When InGa₇Se₅S₃ (space group P3m1) (3 GPa) is calculated with HSE06+D3, the calculated smallest direct gap is 1.880 eV.
When Na₂H₁₆SO₁₂ (space group P-1) (ε_biax = +1.5% in the (001) plane) is calculated with TASK, the calculated smallest direct gap is 8.213 eV.
When orthorhombic perovskite strontium zirconate (space group Pnma) (-1.2% [100] uniaxial strain) is calculated with CAM-B3LYP, the calculated smallest direct gap is 8.559 eV, the energy relative to the unstrained cell is 1.410 meV/atom and the uniaxial stress, positive in tension is -2.696 GPa.
We ran WC on RbLiH₂Br₂Cl₂ (space group C2) (-2.4% [010] uniaxial strain) and found that its calculated smallest direct gap is 4.514 eV.
When Zn4S2SeTe (space group P3m1) is calculated with PBEsol+D3, the calculated smallest direct gap is 0.209 eV.
When SbSe₂ (space group C2/m) (ε_biax = +1% in the (001) plane) is calculated with DD-RSH-CAM, the calculated smallest direct gap is 1.143 eV.
When InGeTe3 (space group P-31m) is calculated with DFT-HSE06, the calculated smallest direct gap is 1.312 eV.
We ran DFT-HSE06 on LuScTa2O8 (space group P2) and found that its calculated smallest direct gap is 5.786 eV.
When silica (SiO₂) (space group P6₃22) (-2% [1-100] uniaxial strain) is calculated with DFT-r2SCAN, the calculated smallest direct gap is 6.253 eV. As measured, unstrained SiO2 (P42/mnm) has an optical gap of 8.75 eV (single crystal, 290 K, optical absorption threshold).
We ran DD-RSH-CAM on GeBr₃ (space group R-3) (in the GeI₃ lattice) and found that its calculated smallest direct gap is 5.954 eV.
We ran DSH on Ge2CdO2I2 (space group C2/m) and found that its calculated smallest direct gap is 3.369 eV.
When LuSiO (space group R-3m) (shear strain of +2.25% between the [11-20] and [1-100] directions) is calculated with B3LYP, the calculated smallest direct gap is 2.131 eV, the energy relative to the unstrained cell is 1.851 meV/atom and the shear stress is 1.569 GPa.
When C₆H₁₈BGaO (space group P2₁/c) (0.5 GPa) is calculated with revPBE0, the calculated smallest direct gap is 7.865 eV.
When HfSn4S4Se6 (space group P3m1) (-1% biaxial strain in the (0001) plane) is calculated with GW (G₀W₀@PBE), the calculated smallest direct gap is 1.524 eV and the median energy of the optical transitions is 5.449 eV.
When Ca₈Te₃SeCl₈ (space group C2/m) is calculated with HSE12s, the calculated smallest direct gap is 2.444 eV.
We ran DFT-HSE06 on GaTaO4 (space group P1) and found that its calculated smallest direct gap is 4.567 eV.